Formula; Symmetry; Functional; Remark; Magnetization M [Bohr magnetons per atom]; observed
TlMn2AsTe; I4mm; r2SCANh; -; 0.00; -
BiLiO2; Ibam; r2SCAN+D3; -; 0.00; -
PdFeLi3O5; P21/m; r2SCAN+U; -; 0.00; -
Ta4Sc5N6; P-3m1; r2SCAN; -; 0.00; -
TiCoNa2O4; P2/c; r2SCAN; -; 0.38; -
TlCs2AsI6; Fm-3m; r2SCAN+rVV10; -; 0.00; -
Be3Ni4H; I-4m2; r2SCAN; -; 0.00; -
lutetium bromide; R-3; HSE06+D3; -; 0.00; -
LaPbTlSe6; I422; r2SCAN; -; 0.00; -
NaLaNb2O7; I-4m2; r2SCAN; -; 0.00; -
lithium antimonate; R3c; HSE06; -; 0.00; -
Sr2CuF6; Cmce; PBEsol; the magnetic order is undecided; 0.11; -
W2NiB3; Cmcm; r2SCAN; -; 0.00; -
lithium chromium oxide; Fd-3m; PBE+U; -; 0.00; -
MnRb4TeCl4; Cm; r2SCAN+rVV10; -; 0.00; -
U8C7As4; P2/m; r2SCAN; -; 0.00; -
PdMg2PrSb; I4/mmm; r2SCAN; 4f moments left out; 0.00; -
U3BaCs4O12; Im-3; r2SCAN; -; 0.00; -
double perovskite NbLuCa2O6; -; r2SCAN; -; 0.00; -
VTa2CAs; Cmcm; PBE; -; 0.00; -
SnRhTi; F-43m; PBE; -; 0.19; -
ZnIrOsV; F-43m; PBE; -; 0.00; -
Sn2InRbTe6; P-31m; r2SCAN+rVV10; -; 0.00; -
WSc3O6; Ia-3; r2SCAN; -; 0.00; -
LaMnPdSi2; I-4m2; r2SCAN; -; 0.81; -
Lu2Mn3Ru; P63/mmc; r2SCAN; -; 0.00; -
MnLaSiO; P4/nmm; r2SCAN; -; 0.00; -
NiTa3Se; P4/mmm; r2SCAN+rVV10; -; 0.00; -
CrCa2SbO6; P21/c; PBE; -; 0.30; saturation moment per atom 0.236 μB (powder, 5 K, magnetometry)
CuCs3Se2; R-3c; PBE; -; 0.00; -
TaZr3Se6; P6322; PBE; -; 0.00; -
Pb3ZrS2; P-3m1; r2SCAN; -; 0.00; -